Compound; Symmetry; Case; experiment; Theory; Remark; Result
TiW3N4; Imm2, No. 44; (100) surface, 7.1 Å film; -; r2SCAN; -; "mean nearest-neighbor separation 2.088 Å; geometric slab thickness excluding atomic radii 5.550 Å; shortest interatomic distance 2.000 Å"
MgZr6Bi2; P-62m, No. 189; -; -; SevenNet-0 (machine-learned potential); -; "elastic stiffness c44 23.24 GPa; Poisson's ratio (Hill) 0.405; polycrystalline P-wave velocity 3.915 km s⁻¹; speed of sound (shear waves, polycrystal) 1.563 km s⁻¹; Debye characteristic temperature from elastic data 183.5 K"
MgAg2TiS4; I-4, No. 82; -; -; r2SCAN; -; formation energy per atom -1.02 eV per atom
Mn5Fe7Pd2Ni2; Pm; -; -; PBEsol; doubtful; "DOS within ~0.4 eV of E_F 1.090 states/eV per atom; spin polarization P close to the Fermi level -9.46 %; largest local magnetic moment (spin contribution) 2.685 μ_B"
HfZr4C2N3; I4mm, No. 107; -; -; BEEF-vdW; -; DOS within ~0.4 eV of E_F 0.273 states/eV per atom
HfPdNiAl; P-3m1, No. 164; neutral palladium-on-hafnium antisite defect, 32-atom cell, from the pure elements; -; HSE06; doubtful: it includes the strain energy of another functional's geometry; defect formation enthalpy ΔH_f 1.88 eV
ordered ZrPdAgIn0.5Al0.5; P-4m2, No. 115; neutral silver vacancy, 32-atom cell; -; r2SCAN; -; DOS within ~0.4 eV of E_F 0.443 states/eV per atom
SnGe14C; P3m1, No. 156; neutral tin vacancy, 64-atom cell; -; MS2; -; DOS within ~0.4 eV of E_F 0.165 states/eV per atom
RhGaSe3; -; substitutional zinc impurity at the gallium site in a sheet, 1 in 4; -; PBEsol; doubtful: the moment doesn't fit the electron count, so bands are partly filled on this k-mesh; "total spin moment m_s of the cell 0.559 μ_B; largest local magnetic moment (spin contribution) 0.064 μ_B"
Ag4BiSb; F-43m, No. 216; neutral silver-on-antimony antisite defect, 48-atom cell; -; HSE06; -; DOS within ~0.4 eV of E_F 0.352 states/eV per atom
CsBiNb2O7; Pmc21; P substituting for O (site 4 of 4), 1 in 28; -; LC-ωPBE; -; "computed largest spacing between adjacent energy levels near the Fermi level 6.455 eV; computed energy separation between the highest filled and lowest empty states 6.455 eV; total spin moment m_s of the cell 1 μ_B; largest local magnetic moment (spin contribution) 0.344 μ_B"
stishovite (silicon dioxide); P42/mnm, No. 136; -; volume = 7.77 Å³/atom (diffraction); BKS (force field); -; average volume per atom 7.6 Å^3/atom